r2SCAN meta-GGA predicts that BaSr2ZrSn2O9 [P3m1, #156] has a volume of 13.9 Å³ per atom.
DFT (PBEsol) predicts that ordered Ti0.5Hf0.5CuGe2 [P4mm, #99] (keeping the TiTaCu2Ge4 lattice) has a resistivity from phonons at 300 K (in the basal plane) of 20.28 μΩ cm, a resistivity from phonons at 300 K (along c) of 33.15 μΩ cm, an electron-phonon coupling constant λ of 0.369 and an electrons' mean free path at 300 K of 7.069 nm.
HSE06 hybrid DFT predicts that CaCu4As2 [R-3m, #166] (+2.25% shear deformation between [0001] and [1-100]) has a computed band gap of 0.00 eV.
WC gives ordered WIn0.5Ga0.5O4 [Imm2, #44] (under 1.5 GPa pressure) a density of states within about 0.4 eV of the Fermi level of 0.444 states/eV per atom.
DFT (PBEsol) predicts that CaPtCN [P4/nmm] (on the lattice of CaNiCN) has a density of states within about 0.2 eV of the Fermi level of 0.172 states/eV per atom.
DFT (PBEsol) gives Sc4BiSb3Se4 [I4mm, #107] a longitudinal speed of sound in a polycrystal of 4.192 km/s, a transverse speed of sound in a polycrystal of 2.471 km/s and an elastic Debye temperature of 284.5 K.
GFN1-xTB (tight binding) predicts that Cu3AgCl4 [I-42m, #121] ((001) in-plane biaxial strain of -0.8%) has a volume of 22.2 Å³ per atom.
r2SCAN+rVV10 predicts that iron tetrafluoride [Cmmm, #65] (+1.5% [100] uniaxial strain) (remark: not the ground state; doubtful: two programs disagree under rVV10) has a lattice constant a of 5.972 Å, a lattice constant b of 6.719 Å and a mean transverse strain of 0.874 %.
DFT-LDA gives ordered Al0.5In0.5P0.75Sb0.25 [Pmm2, #25] (remark: doubtful) a static permittivity of 13.3.
LAK predicts that RbRhO2 [R-3m, #166] has a volume of 14.1 Å³ per atom.
r2SCAN meta-GGA predicts that Sc3S4 [I4/mmm] (+0.8% biaxial strain in the (100) plane) has a resistivity at 300 K of 28.1 μΩ cm.
DFT (PBEsol) predicts that Rb2LiIrI6 [P-3m1, #164] (under 1 GPa pressure) (remark: without LO-TO splitting) has a top optical phonon of 266 cm⁻¹.
In the lab, PtS (P42/mmc) shows a volume of 18.36 Å³/atom (diffraction). PET-OMat-S (machine-learned potential) predicts that cooperite (platinum monosulfide) has a volume of 19.0 Å³ per atom.
r2SCAN meta-GGA predicts that TaCu [Cmmm, #65] (keeping the TaAl lattice) has a density of states within about 0.2 eV of the Fermi level of 0.849 states/eV per atom, a mean Fermi velocity of 5.242 10⁵ m/s, a Drude plasma energy (mean over directions) of 6.627 eV and a resistivity times mean free path, ρλ (mean over directions) of 6.817 10⁻¹⁶ Ω m².
HSE06 hybrid DFT gives SrHfIrAl [F-43m] a computed smallest direct gap of 1.849 eV and a median energy of the optical transitions of 3.011 eV.
DFT (PBEsol) predicts that Sc4Ir2Cu [R-3m, #166] has a density of states within about 0.2 eV of the Fermi level of 0.663 states/eV per atom, a shear modulus (Hill average) of 43.48 GPa, a Young's modulus (Hill average) of 116.7 GPa, an elastic constant C11 of 177.8 GPa, an elastic constant C12 of 99.54 GPa and an elastic constant C13 of 94.54 GPa.
DFT (PBEsol) gives BePbN2 [I-42d] an elastic constant C33 of 207.2 GPa, an elastic constant C44 of 109.6 GPa, a Poisson's ratio (Hill average) of 0.262, a longitudinal speed of sound in a polycrystal of 5.407 km/s, a transverse speed of sound in a polycrystal of 3.069 km/s and an elastic Debye temperature of 446.5 K.
DFT (PBEsol) gives Ti2ZnGa [I4/mmm, #139] (keeping the Ti2ZnSn lattice) a resistivity times mean free path, ρλ (in the basal plane) of 8.002 10⁻¹⁶ Ω m² and a resistivity times mean free path, ρλ (along c) of 15.43 10⁻¹⁶ Ω m².
DFT (PBEsol) predicts that Mn2Fe [C2/c] has an energy of formation of -0.07 eV per atom.
PBEsol+DMFT gives Zr3PdAl3Ge2 [P-62m, #189] a computed band gap of 0.00 eV.
r2SCAN+SOC predicts that BaCu4P2 [Cmmm, #65] has an energy of formation of -0.49 eV per atom.
DFT (PBEsol) gives ordered In0.6Al0.4P [I-4m2, #119] ((001) in-plane biaxial strain of -1%) (remark: doubtful) a mean electronic relative permittivity of 9.807 and a long-wavelength refractive index (mean over directions) of 3.132.
DFT (PBEsol) gives VFeRhPt [Pmmm, #47] (-0.5% [001] uniaxial strain) (remark: doubtful) a lowest optical phonon at the zone centre (negative if imaginary) of 103.2 cm⁻¹.
r2SCAN meta-GGA predicts that AgAu2Cu9 [P-3m1] has a lowest optical phonon at the zone centre (negative if imaginary) of 70.49 cm⁻¹.
MACE-MPA-0 (machine-learned potential) predicts that ordered In0.25Al0.75Sb0.25As0.75 [Pm, #6] (keeping the InGa3SbAs3 lattice) (remark: without LO-TO splitting) has a top optical phonon of 328 cm⁻¹.
v2-sregTM predicts that CaCoSn [P4/nmm, #129] has a computed band gap of 0.00 eV.
HSE06 hybrid DFT gives MgCd2SeTe2 [Cm, #8] (under 2 GPa pressure) a computed band gap of 2.06 eV.
HSE12s gives ZrVRu2 [P4/mmm] a density of states within about 0.2 eV of the Fermi level of 0.422 states/eV per atom, a spin polarisation near the Fermi level of 61.15 % and a largest spin moment on one atom of 2.033 μB.
PBEsol+D3(BJ) gives Na2SICl3Br2 [Fmm2, #42] (remark: doubtful: it includes the strain energy of another functional's geometry) an energy of formation of -0.94 eV per atom.
r2SCAN meta-GGA predicts that LaNiO2 [P4/mmm, #123] has a volume of 13.1 Å³ per atom.
SOGGA predicts that Pd3Cu [P63/mmc] has a density of states within about 0.2 eV of the Fermi level of 1.068 states/eV per atom, a shear modulus (Hill average) of 56.31 GPa, a Young's modulus (Hill average) of 154.6 GPa, an elastic constant C11 of 298.7 GPa, an elastic constant C12 of 177.5 GPa and an elastic constant C13 of 138.0 GPa.
DFT-LDA predicts that Al4SnSiTe2 [I-4] has a volume of 27.3 Å³ per atom.